Simulation summary

compound  space group  experimental value  functional  shear modulus [GPa]  Young's modulus [GPa]  Poisson ratio  density [g/cm³]  hydrostatic bulk modulus [GPa]  universal anisotropy index
NiRe<sub>2</sub>O<sub>8</sub>  C2/m, #12  -  r2SCAN+U+rVV10  20.4  46.5  0.14  5.94  9.2  8.2
CsScH2As2O8  P-1  -  r2SCAN  22.8  58.6  0.28  3.83  43.7  0.77
Ti6RhGa  Amm2  -  r2SCAN  39.5  108  0.36  5.87  129  0.45
Sc<sub>2</sub>AgAu  P4/mmm, #123  -  r2SCAN  39.1  104  0.33  8.37  103  0.74
Sb<sub>2</sub>O<sub>3</sub>  C2/m, #12  Sb2O3 (orthorhombic beta (valentinite), Pccn): bulk modulus = 40 GPa (powder, 300 K, synchrotron XRD in diamond anvil cell); Sb2O3 (valentinite, Pccn): density = 5.67 g/cm³  r2SCAN+rVV10  14.1  36.3  0.29  5.59  22.6  11
TiMnGaC  P-3m1, #164  -  r2SCAN  114  272  0.20  6.11  150  0.02
CrB-type MnB  -  MnB (FeB type, Pnma): density = 6.45 g/cm³ (directly measured, not X-ray, direct density measurement)  r2SCAN  197  470  0.19  6.54  253  0.11
Cs<sub>2</sub>S<sub>5</sub>O<sub>16</sub>  P2<sub>1</sub>, #4  -  r2SCAN  5.9  15.4  0.31  2.96  13.5  0.46
dwornikite (NiSO<sub>4</sub>·H<sub>2</sub>O)  -  density = 3.357 g/cm³ (monoclinic, 293 K, X-ray density, powder X-ray diffraction), bulk modulus = 63.4 GPa (single crystal, single-crystal XRD in a diamond-anvil cell to 2.3 GPa)  r2SCAN+U  33.7  86.9  0.29  3.34  63.4  0.89
Al<sub>2</sub>TiCl<sub>8</sub>  C2/c, #15  -  r2SCAN+U+rVV10  7.0  17.6  0.26  2.27  11.6  1.2
Ta<sub>2</sub>V<sub>3</sub>Mn  R-3m, #166  -  r2SCAN  99.7  261  0.31  10.9  228  0.07
Sc<sub>5</sub>RhZn<sub>4</sub>  P4/mmm, #123  -  r2SCAN  45.4  117  0.29  5.41  91.4  1.4
Y3Mg3PtSi2  P-62m  -  r2SCAN  56.2  137  0.22  5.10  80.8  0.40
KAs<sub>4</sub>O<sub>6</sub>(N<sub>3</sub>)  P6/mmm, #191  -  r2SCAN  15.4  41.0  0.33  3.49  25.6  35
CaRhAl  Pnma  -  r2SCAN  29.0  77.9  0.34  4.86  83.1  1.0
WP<sub>5</sub>O<sub>15</sub>  P2<sub>1</sub>/m, #11  -  r2SCAN+U+rVV10  20.3  51.4  0.27  3.32  34.3  1.4
CoPd<sub>3</sub>Al<sub>6</sub>  P3m1, #156  -  r2SCAN  74.2  190  0.28  5.88  143  0.09
Ba<sub>2</sub>PdScO<sub>6</sub>  Fm-3m, #225  -  r2SCAN  88.1  221  0.26  6.42  150  0.01
La<sub>2</sub>ZnSi<sub>3</sub>  Fmmm, #69  -  r2SCAN  65.1  157  0.20  5.42  86.9  0.18
V<sub>2</sub>Mo  C2/m, #12  -  r2SCAN  54.5  151  0.38  7.84  218  1.2
Fe(SO<sub>4</sub>)<sub>2</sub>  P1, #1  -  r2SCAN+U  21.5  52.7  0.22  2.82  31.7  0.46
BaPd<sub>4</sub>In<sub>2</sub>Sn  R-3m, #166  -  r2SCAN  20.0  54.7  0.37  8.58  64.8  0.67
AlSbSe<sub>4</sub>  C2/m, #12  -  r2SCAN+rVV10  16.3  41.9  0.29  5.25  22.6  6.9
PtAg<sub>3</sub>  Pm-3m, #221  -  r2SCAN  35.9  99.0  0.38  13  137  1.2
SrCa<sub>8</sub>As<sub>6</sub>  R-3, #148  -  r2SCAN+rVV10  21.6  55.2  0.28  3.30  38.3  1.7
Sc<sub>5</sub>Ag<sub>3</sub>  P4/mmm, #123  -  r2SCAN  35.0  91.0  0.30  5.37  75.7  0.50
Ba<sub>4</sub>AgAu<sub>3</sub>  Pmm2, #25  -  r2SCAN  12.6  33.1  0.32  7.56  30.2  0.42
SrAl<sub>2</sub>Cl<sub>8</sub>  P2/c, #13  -  r2SCAN+rVV10  6.2  16.3  0.32  2.36  13.1  2.8
HfAl4C4  P-3m1  -  r2SCAN  135  327  0.21  5.29  188  0.10
Y<sub>3</sub>Ni<sub>2</sub>Ga<sub>4</sub>  C2/m, #12  -  r2SCAN  48.6  123  0.27  6.45  84.8  0.36
CoCu<sub>2</sub>  Cmcm, #63  -  r2SCAN  57.8  155  0.34  9.12  166  0.61
Ca<sub>2</sub>FeIr<sub>4</sub>Si<sub>3</sub>  P-4m2, #115  -  r2SCAN  69.3  182  0.31  9.79  164  0.11